With HSE06@PBE, we obtain for the (111) surface of SnF2 (Fm-3m) (16.7 Å film) a calculated smallest direct gap of 4.355 eV.
With HSE06@PBE, we obtain for barium silver tin sulfide (BaAg2SnS4) (I222) a calculated smallest direct gap of 2.013 eV.
With DFT-PBEsol, we obtain for the (010) facet of silver oxide (Ag2O3) (Fdd2) (t_film = 9.6 Å) a calculated smallest direct gap of 0.325 eV.
Calculations on a sheet of Bi4S3Te3 (Cm) (2 layers) with DFT (LDA) yield a calculated smallest direct gap of 0.355 eV. Measurements on bulk Bi2Te1.5S1.5 (alloy, R-3m) find a band gap of 0.2 eV (ARPES at 10-80 K).
With DFT-r2SCAN, we obtain for the (110) facet of orthorhombic tridymite (SiO2) (C2221) (t_film = 13.1 Å) a calculated smallest direct gap of 2.306 eV. Experimentally, bulk SiO2 (P42/mnm) has an optical gap of 8.75 eV (single crystal, 290 K, optical absorption threshold).
With HSE06@PBE, we obtain for GaAlIn2Se2Te2 (Pm) a calculated smallest direct gap of 0.841 eV.
With DFT-HSE06, we obtain for the (100) surface of PbSnSe2 (P4/nmm) (4.3 Å film) a calculated smallest direct gap of 2.002 eV.
With DFT-PBE, we obtain for ilmenite TiMgO3 a calculated smallest direct gap of 3.601 eV. In experiments on it, the band gap is 3.7 eV (geikielite).
Calculations on a sheet of TiZrN2Cl2 (Pmm2) (1 ML) with DFT-PBE yield a calculated smallest direct gap of 0.965 eV.
With HSE06@PBE, we obtain for a sheet of InAl2GaSe6 (Cm) (1 layer) a calculated smallest direct gap of 1.204 eV.
With PBEsol+U, we obtain for ZnSiN2 (P3m1) a calculated smallest direct gap of 0.951 eV.
Calculations on SnGeN2 (Ima2) with WC yield a calculated smallest direct gap of 1.504 eV.
With DFT-PBEsol, we obtain for the (11-20) facet of Ge5Si2C (P3m1) (t_film = 9.4 Å) a calculated smallest direct gap of 0.424 eV.
Calculations on a (110) film of cadmium telluride (CdTe) (~12 Å thick) with DFT-r2SCAN yield a calculated smallest direct gap of 1.645 eV.
With PBE+D3(BJ), we obtain for MoWS2Te2 (Cm) a calculated smallest direct gap of 1.222 eV.
Calculations on the (11-20) facet of GeSb2Se4 (R-3m) (t_film = 7.7 Å) with DFT-r2SCAN yield a calculated smallest direct gap of 0.825 eV.